Relaxed structures from a DFT study of Nb on Cu's site in Cu2O (Pn-3m)

They can include metastable forms and reference structures, such as a clean host or a free molecule. Learned potentials proposed many of the starting structures, and made any amorphous part.

A periodic cell (35 Cu, 1 Nb and 18 O atoms, net moment 2 μB), relaxed in DD-RSH-CAM with forces of up to 0.18 eV/Å left:
54
Lattice="0 -4.2466 -8.4931 -8.4931 0 4.2466 -4.2466 8.4931 0" pbc="T T T"
O -3.127 1.053 -7.395
Cu -4.243 -2.046 -6.435
Cu -2.06 -0.043 -6.403
Cu -6.39 4.292 -6.177
Cu -4.133 2.086 -6.114
O -5.3 -0.907 -5.448
O -9.576 3.131 -5.399
O -0.982 -1.087 -5.349
O -5.258 3.253 -5.063
Cu -6.313 -2.027 -4.404
Cu -8.51 4.213 -4.353
Cu -2.082 -2.122 -4.29
Cu -8.536 -0.034 -4.324
Cu -4.224 0.057 -4.298
Cu -10.691 2.144 -4.301
Cu -6.378 2.147 -4.163
Cu -2.143 2.106 -4.247
Cu -4.182 4.353 -4.116
O -7.359 -3.157 -3.37
O -7.464 5.294 -3.296
O -7.486 1.016 -3.24
O -3.161 1.029 -3.16
Cu -8.442 -2.13 -2.233
Cu -4.215 -2.105 -2.214
Cu -1.894 -0.087 -2.158
Cu -6.376 -0.008 -2.198
Cu -8.519 2.087 -2.16
Cu -10.592 4.238 -2.228
Cu -6.341 4.328 -2.192
Cu -4.418 6.64 -2.22
Cu -4.209 2.148 -2.147
O -5.279 -1.051 -1.159
O -9.589 3.15 -1.105
O -5.262 3.275 -1.13
Cu -6.444 6.383 -0.591
Cu -4.205 -0.026 -0.054
Cu -6.316 2.193 -0.073
Cu -8.516 4.26 -0.119
Nb -4.341 8.379 -0.101
Cu -8.454 0.015 -0.029
Cu -2.095 1.964 -0.038
Cu -4.206 4.308 -0.023
Cu -10.576 6.413 -0.049
O -5.296 7.234 0.801
O -7.451 5.366 0.854
O -7.369 1.122 0.991
O -3.212 1.027 1.098
O -11.614 5.455 1.11
Cu -6.403 -0.042 2.045
Cu -8.525 2.093 2.048
Cu -6.393 4.362 1.963
Cu -8.495 6.355 1.994
Cu -10.613 4.28 2.117
O -9.601 3.115 3.139

A periodic cell (35 Cu, 1 Nb and 18 O atoms, charge -1, net moment 1 μB), relaxed in DD-RSH-CAM:
54
Lattice="0 -4.2466 -8.4931 -8.4931 0 4.2466 -4.2466 8.4931 0" pbc="T T T"
O -3.147 1.039 -7.384
Cu -4.294 -2.031 -6.427
Cu -2.068 -0.034 -6.371
Cu -4.153 2.091 -6.141
Cu -6.39 4.316 -6.098
O -5.386 -0.9 -5.478
O -9.54 3.119 -5.396
O -0.967 -1.079 -5.334
O -5.256 3.2 -5.019
Cu -6.359 -2.025 -4.408
Cu -2.065 -2.122 -4.266
Cu -8.572 -0.009 -4.323
Cu -4.277 0.035 -4.338
Cu -2.155 2.06 -4.269
Cu -10.727 2.171 -4.294
Cu -8.502 4.207 -4.337
Cu -4.151 4.332 -4.162
Cu -6.389 2.104 -4.138
O -7.369 -3.153 -3.366
O -7.438 5.266 -3.28
O -7.511 0.995 -3.212
O -3.168 0.952 -3.211
Cu -10.611 4.212 -2.267
Cu -8.459 -2.13 -2.238
Cu -4.202 -2.114 -2.235
Cu -6.361 -0.01 -2.193
Cu -8.552 2.072 -2.157
Cu -4.184 2.075 -2.165
Cu -6.321 4.258 -2.194
Cu -1.852 0.03 -2.063
Cu -4.216 6.605 -2.073
O -5.206 -1.003 -1.176
O -9.623 3.139 -1.118
O -5.227 3.202 -1.139
Cu -6.34 6.367 -0.651
Cu -6.311 2.178 -0.062
Cu -8.539 4.238 -0.133
Cu -10.53 6.445 -0.12
Nb -4.396 8.328 -0.077
Cu -8.449 0.012 0.018
Cu -4.135 0.006 -0.041
Cu -2.071 1.972 -0.013
Cu -4.222 4.315 -0.05
O -7.462 5.389 0.769
O -5.438 7.329 0.888
O -7.375 1.148 1.027
O -11.583 5.47 0.998
O -3.202 1.076 1.161
Cu -6.441 4.371 1.898
Cu -8.476 6.37 1.953
Cu -6.362 -0.015 2.054
Cu -8.552 2.131 2.059
Cu -10.626 4.314 2.059
O -9.647 3.177 3.127

A periodic cell (35 Cu, 1 Nb and 18 O atoms, charge -2), relaxed in DD-RSH-CAM with forces of up to 0.14 eV/Å left:
54
Lattice="0 -4.2466 -8.4931 -8.4931 0 4.2466 -4.2466 8.4931 0" pbc="T T T"
O -3.06 0.987 -7.347
Cu -4.362 2.41 -6.719
Cu -6.321 -0.087 -6.366
Cu -6.226 4.116 -6.362
Cu -4.197 -2.103 -6.27
Cu -2.1 -0.057 -6.21
O -9.213 3.051 -5.364
O -5.337 -1.132 -5.2
O -1.059 -1.075 -5.067
O -5.436 2.94 -5.015
Cu -8.68 -0.035 -4.36
Cu -4.286 -0.049 -4.161
Cu -10.436 2.042 -4.248
Cu -2.205 2.078 -4.204
Cu -8.424 4.175 -4.195
Cu -4.42 4.188 -4.175
Cu -2.175 -2.119 -4.057
Cu -6.094 -2.522 -3.987
Cu -6.52 1.909 -4.01
O -8.104 -2.408 -3.923
O -3.183 0.958 -3.097
O -7.566 5.319 -3.064
O -7.659 0.84 -3.047
Cu -10.904 3.987 -2.34
Cu -8.676 -2.011 -2.181
Cu -4.246 2.099 -2.114
Cu -6.47 -0.083 -1.996
Cu -8.64 2.044 -2.035
Cu -6.413 4.309 -2.037
Cu -8.6 6.369 -1.976
Cu -4.766 6.423 -2.007
Cu -2.153 -0.121 -1.812
O -5.244 3.264 -1.074
O -9.674 3.194 -1.029
O -5.326 -1.014 -0.893
Cu -2.226 2.197 -0.119
Cu -6.294 2.206 -0.012
Cu -8.512 4.2 -0.032
Cu -4.181 4.296 0.038
Cu -10.769 6.427 0.042
Cu -4.142 0.032 0.112
Cu -6.224 6.654 0.067
Cu -8.461 0.053 0.167
O -7.279 5.175 0.911
O -11.985 5.459 1.003
O -7.304 1.17 1.088
O -3.073 1.142 1.164
Cu -5.969 0.095 2.048
Cu -8.571 2.216 1.958
Cu -10.861 4.392 1.966
Cu -8.247 6.232 2.035
O -9.773 3.284 2.918
O -11.811 7.617 2.97
Nb -8.492 0.062 4.132

A periodic cell (35 Cu, 1 Nb and 18 O atoms, charge +4), relaxed in DD-RSH-CAM with forces of up to 0.12 eV/Å left:
54
Lattice="0 -4.2466 -8.4931 -8.4931 0 4.2466 -4.2466 8.4931 0" pbc="T T T"
O -3.171 1.075 -7.427
Cu -2.153 -0.043 -6.395
Cu -4.221 2.169 -6.379
Cu -6.372 4.286 -6.429
Cu -4.387 -2.162 -6.349
O -5.241 3.33 -5.379
O -1.139 -1.131 -5.329
O -5.412 -1.018 -5.339
O -9.61 3.262 -5.251
Cu -4.32 0.056 -4.306
Cu -6.327 2.22 -4.333
Cu -6.26 -2.144 -4.158
Cu -2.169 -2.111 -4.183
Cu -8.448 -0.113 -4.236
Cu -10.603 2.129 -4.222
Cu -8.514 4.277 -4.159
Cu -4.188 4.285 -4.185
O -7.413 1.117 -3.302
O -7.468 -3.276 -3.209
O -3.223 1.081 -3.23
O -7.445 5.339 -3.098
Cu -2.222 -0.072 -2.204
Cu -6.45 -0.004 -2.209
Cu -4.21 2.179 -2.159
Cu -8.426 2.114 -2.129
Cu -10.586 4.156 -2.06
Cu -6.313 4.317 -2.079
Cu -8.577 6.351 -2.099
Cu -8.454 -2.239 -1.963
Cu -4.169 6.447 -1.999
O -5.508 -1.155 -1.121
O -5.221 3.237 -1.075
O -9.454 3.135 -0.978
O -5.185 7.759 -0.96
Cu -8.504 -0.07 -0.089
Cu -6.28 2.073 -0.112
Cu -4.423 -0.137 -0.034
Cu -10.569 2.115 0.041
Cu -4.18 4.273 -0.016
Cu -10.707 6.27 0.04
Cu -6.305 6.493 0.04
Cu -2.515 2.165 0.098
Cu -8.48 4.256 0.077
O -7.351 0.965 0.92
O -3.405 0.912 1.108
O -7.469 5.416 1.061
O -11.627 5.238 1.246
Cu -8.344 2.263 1.766
Cu -6.461 4.307 2.112
Cu -6.423 0.029 2.164
Cu -10.502 4.024 2.217
Cu -8.557 6.406 2.185
O -9.386 2.651 3.383
Nb -8.751 0.881 3.938

A periodic cell (35 Cu, 1 Nb and 18 O atoms), relaxed in DD-RSH-CAM with forces of up to 0.37 eV/Å left:
54
Lattice="0 -4.2466 -8.4931 -8.4931 0 4.2466 -4.2466 8.4931 0" pbc="T T T"
O -2.962 0.982 -7.327
Cu -4.261 -2.077 -6.418
Cu -1.931 -0.112 -6.326
Cu -6.377 4.278 -6.333
Cu -4.064 2.032 -6.122
O -5.334 -0.963 -5.413
O -0.887 -1.172 -5.278
O -9.597 3.21 -5.331
O -5.27 3.262 -5.254
Cu -6.386 -2.088 -4.406
Cu -8.501 -0.001 -4.303
Cu -4.264 0.051 -4.308
Cu -2.144 2.128 -4.271
Cu -6.372 2.197 -4.26
Cu -8.512 4.269 -4.284
Cu -2.045 -2.123 -4.207
Cu -10.559 2.092 -4.236
Cu -4.197 4.303 -4.216
O -7.465 -3.251 -3.442
O -7.47 1.119 -3.257
O -3.195 1.054 -3.211
O -7.461 5.335 -3.218
Cu -4.177 6.738 -2.252
Cu -8.418 -2.195 -2.23
Cu -4.314 -2.088 -2.217
Cu -6.418 0.044 -2.21
Cu -8.512 2.166 -2.16
Cu -4.207 2.185 -2.172
Cu -10.65 4.245 -2.248
Cu -1.998 -0.028 -2.11
Cu -6.321 4.36 -2.139
O -5.378 -1.037 -1.159
O -9.611 3.209 -1.117
O -5.186 3.337 -1.113
Cu -6.752 6.528 -0.496
Cu -4.265 -0.018 -0.078
Cu -6.274 2.269 -0.091
Cu -10.633 6.376 -0.055
Nb -4.497 8.258 -0.143
Cu -8.418 0.044 -0.023
Cu -2.131 2.025 -0.025
Cu -8.569 4.273 -0.047
Cu -4.093 4.291 0.034
O -5.043 6.754 0.527
O -7.347 1.204 0.945
O -7.529 5.368 0.963
O -3.221 1.028 1.062
O -11.639 5.351 1.081
Cu -8.486 2.15 2.029
Cu -6.421 4.345 2.017
Cu -6.383 0.049 2.051
Cu -10.605 4.236 2.132
Cu -8.55 6.394 2.076
O -9.556 3.103 3.183

A periodic cell (35 Cu, 1 Nb and 18 O atoms, charge -2), relaxed in r2SCAN with forces of up to 0.40 eV/Å left:
54
Lattice="0 -4.2466 -8.4931 -8.4931 0 4.2466 -4.2466 8.4931 0" pbc="T T T"
O -3.1 1.035 -7.311
O -3.053 -3.08 -7.242
Cu -4.319 2.533 -6.786
Cu -6.146 4.121 -6.407
Cu -4.262 -2.143 -6.185
Cu -2.125 -0.046 -6.193
O -9.225 2.978 -5.396
O -5.426 -1.139 -5.14
O -1.057 -1.095 -5.083
O -5.377 2.896 -5.05
Cu -8.723 -0.011 -4.386
Cu -10.421 1.997 -4.243
Cu -2.162 2.041 -4.194
Cu -8.503 4.144 -4.171
Cu -4.31 -0.119 -4.085
Cu -4.431 4.177 -4.149
Cu -6.087 -2.612 -3.974
O -8.077 -2.313 -3.966
Cu -2.168 -2.128 -4.028
Cu -6.473 1.878 -4.027
O -7.669 0.844 -3.067
O -3.147 0.919 -3.08
O -7.588 5.305 -3.059
Cu -10.786 4.004 -2.479
Cu -8.682 -1.987 -2.233
Cu -8.668 2.061 -2.062
Cu -4.227 2.068 -2.096
Cu -6.468 -0.032 -1.961
Cu -6.381 4.346 -2.042
Cu -8.655 6.383 -1.995
Cu -4.826 6.46 -1.995
Cu -2.181 -0.139 -1.758
O -5.231 3.263 -1.075
O -9.712 3.216 -1.043
O -5.32 -0.98 -0.851
Cu -2.255 2.169 -0.117
Cu -8.487 4.203 -0.073
Cu -6.283 2.207 0.007
Cu -8.447 0.067 0.123
Cu -4.186 4.294 0.066
Cu -10.795 6.479 0.081
Cu -6.217 6.739 0.056
Cu -4.11 0.031 0.181
O -7.2 5.179 0.835
O -12.03 5.494 1.028
O -7.29 1.148 1.115
Cu -8.599 2.221 1.904
Cu -10.907 4.378 1.96
Cu -8.184 6.206 2.004
Cu -5.968 0.083 2.089
Cu -6.338 4.137 2.111
O -9.805 3.258 2.904
O -11.821 7.568 2.921
Nb -8.443 0.086 4.134

A periodic cell (35 Cu, 1 Nb and 18 O atoms, atomic moments summing to 1.6 μB), relaxed in r2SCAN with forces of up to 0.25 eV/Å left:
54
Lattice="0 -4.2466 -8.4931 -8.4931 0 4.2466 -4.2466 8.4931 0" pbc="T T T"
O -3.179 1.067 -7.365
Cu -4.252 -2.059 -6.417
Cu -2.076 -0.04 -6.41
Cu -4.153 2.078 -6.085
Cu -6.393 4.288 -6.126
O -0.983 -1.102 -5.374
O -5.302 -0.899 -5.432
O -9.566 3.108 -5.42
O -5.236 3.255 -5.052
Cu -6.315 -2.019 -4.387
Cu -8.521 4.214 -4.365
Cu -2.094 -2.139 -4.312
Cu -8.546 -0.037 -4.336
Cu -4.208 0.086 -4.293
Cu -10.7 2.138 -4.293
Cu -2.138 2.104 -4.255
Cu -6.372 2.139 -4.169
Cu -4.17 4.365 -4.082
O -7.348 -3.157 -3.369
O -7.473 5.29 -3.298
O -7.493 1.011 -3.249
O -3.108 1.003 -3.118
Cu -8.432 -2.131 -2.252
Cu -10.595 4.228 -2.251
Cu -4.216 -2.111 -2.192
Cu -1.873 -0.131 -2.176
Cu -6.373 -0.003 -2.198
Cu -8.53 2.082 -2.171
Cu -6.353 4.323 -2.182
Cu -4.449 6.659 -2.233
Cu -4.17 2.134 -2.125
O -5.275 -1.032 -1.141
O -9.593 3.164 -1.121
O -5.248 3.267 -1.138
Cu -6.402 6.397 -0.639
Nb -4.381 8.342 -0.156
Cu -8.465 0.02 -0.051
Cu -6.292 2.18 -0.076
Cu -8.52 4.271 -0.106
Cu -4.189 -0.019 -0.039
Cu -2.087 1.956 -0.025
Cu -4.224 4.301 -0.006
Cu -10.586 6.431 -0.033
O -7.395 5.395 0.802
O -5.343 7.226 0.841
O -7.376 1.125 0.977
O -3.197 1.003 1.14
O -11.642 5.51 1.161
Cu -6.382 4.359 1.943
Cu -6.381 -0.034 2.028
Cu -8.536 2.116 2.017
Cu -8.477 6.341 1.961
Cu -10.633 4.303 2.123
O -9.615 3.126 3.118

A periodic cell (35 Cu, 1 Nb and 18 O atoms, charge -2), relaxed in r2SCAN:
54
Lattice="0 -4.2466 -8.4931 -8.4931 0 4.2466 -4.2466 8.4931 0" pbc="T T T"
O -3.042 -3.081 -7.26
O -3.094 1.033 -7.305
Cu -4.343 2.51 -6.79
Cu -6.19 4.109 -6.38
Cu -4.251 -2.148 -6.199
Cu -2.112 -0.053 -6.201
O -9.241 3.008 -5.387
O -5.419 -1.152 -5.149
O -1.037 -1.1 -5.1
O -5.396 2.901 -5.05
Cu -8.724 0.008 -4.378
Cu -10.433 2.017 -4.236
Cu -2.163 2.044 -4.188
Cu -8.482 4.16 -4.182
Cu -4.428 4.184 -4.175
Cu -4.308 -0.132 -4.084
Cu -6.09 -2.617 -3.956
O -8.074 -2.317 -3.982
Cu -2.144 -2.133 -4.046
Cu -6.487 1.898 -4.005
O -3.149 0.914 -3.082
O -7.554 5.299 -3.07
O -7.667 0.844 -3.05
Cu -10.848 4.014 -2.445
Cu -8.629 -2.006 -2.225
Cu -8.68 2.057 -2.055
Cu -4.221 2.064 -2.091
Cu -6.469 -0.057 -1.96
Cu -6.367 4.338 -2.037
Cu -8.625 6.369 -2.01
Cu -4.835 6.457 -1.997
Cu -2.173 -0.141 -1.758
O -5.221 3.256 -1.067
O -9.719 3.222 -1.044
O -5.304 -1.002 -0.865
Cu -2.236 2.179 -0.121
Cu -8.496 4.208 -0.07
Cu -6.279 2.201 0.01
Cu -8.447 0.063 0.123
Cu -4.181 4.296 0.07
Cu -10.795 6.471 0.067
Cu -6.226 6.731 0.052
Cu -4.112 0.031 0.171
O -7.225 5.188 0.858
O -12.033 5.496 1.021
O -7.297 1.148 1.113
Cu -8.598 2.231 1.905
Cu -10.897 4.395 1.953
Cu -8.21 6.23 2.013
Cu -5.971 0.096 2.075
Cu -6.339 4.14 2.116
O -9.795 3.279 2.904
O -11.822 7.558 2.93
Nb -8.467 0.087 4.134

A periodic cell (36 Cu and 18 O atoms), relaxed in DD-RSH-CAM with forces of up to 0.17 eV/Å left:
54
Lattice="0 -4.2466 -8.4931 -8.4931 0 4.2466 -4.2466 8.4931 0" pbc="T T T"
O -3.199 1.046 -7.427
Cu -4.289 -2.136 -6.386
Cu -2.14 -0.026 -6.373
Cu -4.254 2.123 -6.376
Cu -6.399 4.239 -6.381
O -5.352 -1.072 -5.33
O -1.084 -1.103 -5.324
O -9.581 3.19 -5.302
O -5.314 3.198 -5.329
Cu -6.395 -2.138 -4.253
Cu -8.508 -0.025 -4.257
Cu -4.28 -0.023 -4.265
Cu -6.377 2.133 -4.271
Cu -2.148 -2.145 -4.246
Cu -10.633 2.116 -4.24
Cu -2.139 2.095 -4.245
Cu -8.514 4.248 -4.236
Cu -4.25 4.233 -4.236
O -7.428 -3.215 -3.179
O -3.216 1.033 -3.199
O -7.452 1.071 -3.217
O -7.452 5.304 -3.166
Cu -8.505 -2.161 -2.129
Cu -6.413 -0.006 -2.146
Cu -2.147 -0.023 -2.136
Cu -8.507 2.119 -2.136
Cu -4.263 2.102 -2.131
Cu -10.618 4.222 -2.114
Cu -6.383 4.237 -2.117
Cu -4.261 6.347 -2.107
Cu -8.536 6.36 -2.118
O -5.375 -1.079 -1.071
O -5.315 3.17 -1.068
O -5.324 7.426 -1.07
O -9.56 3.161 -1.047
Cu -8.519 -0.03 -0.022
Cu -4.305 -0.021 -0.013
Cu -6.39 2.112 -0.017
Cu -2.148 2.072 0.003
Cu -8.511 4.243 0.009
Cu -4.257 4.23 0
Cu -10.652 6.344 0.015
Cu -6.397 6.379 -0.006
Cu -4.253 8.477 -0.001
O -7.456 1.043 1.034
O -3.236 1.038 1.047
O -11.684 5.273 1.103
O -7.461 5.328 1.062
Cu -6.395 -0.008 2.113
Cu -8.509 2.083 2.123
Cu -6.405 4.253 2.113
Cu -8.519 6.38 2.13
Cu -10.617 4.201 2.159
O -9.556 3.119 3.209

A periodic cell (35 Cu, 1 Nb and 18 O atoms, charge -1, atomic moments summing to 0.8 μB), relaxed in r2SCAN:
54
Lattice="0 -4.2466 -8.4931 -8.4931 0 4.2466 -4.2466 8.4931 0" pbc="T T T"
O -3.102 1.053 -7.475
Cu -4.304 2.146 -6.535
Cu -6.386 4.22 -6.417
Cu -4.305 -2.101 -6.343
Cu -2.156 0.006 -6.306
O -9.208 3.066 -5.398
O -5.481 -1.069 -5.337
O -5.349 3.131 -5.311
O -1.178 -1.008 -5.11
Cu -8.527 0.069 -4.3
Cu -6.595 -2.047 -4.229
Cu -4.427 -0.042 -4.22
Cu -10.312 2.011 -4.248
Cu -2.267 1.992 -4.219
Cu -6.362 2.066 -4.204
Cu -8.442 4.22 -4.242
Cu -4.387 4.26 -4.216
Cu -2.262 -2.06 -4.049
O -7.622 -3.106 -3.088
O -3.279 0.891 -3.132
O -7.448 1.031 -3.125
O -7.654 5.364 -3.068
O -3.493 5.397 -3.092
Cu -8.606 2.098 -2.147
Cu -4.285 2.082 -2.149
Cu -6.438 4.356 -2.101
Cu -4.454 -2.1 -1.977
Cu -6.446 -0.005 -1.971
Cu -10.824 4.246 -2.044
Cu -4.882 6.434 -2.049
Cu -8.599 -2.049 -1.94
Cu -1.994 0.069 -1.885
O -9.75 3.093 -1.074
O -5.309 3.245 -1.14
O -5.402 -1.026 -0.839
Nb -0.123 -0.086 -0.152
Cu -2.121 2.224 -0.122
Cu -8.601 4.182 -0.126
Cu -4.221 4.282 -0.055
Cu -6.289 2.151 -0.023
Cu -6.268 6.706 0.008
Cu -4.169 0.045 0.086
Cu -10.826 6.398 0.12
Cu -8.528 0.039 0.175
O -7.362 5.227 0.724
O -7.262 1.065 1.09
O -3.101 1.22 1.09
Cu -6.415 4.224 1.949
Cu -8.271 6.288 1.922
Cu -6.005 0.032 2.059
Cu -8.56 1.967 2.145
Cu -10.789 4.321 2.064
O -9.573 3.319 3.029
O -11.798 7.368 3.113
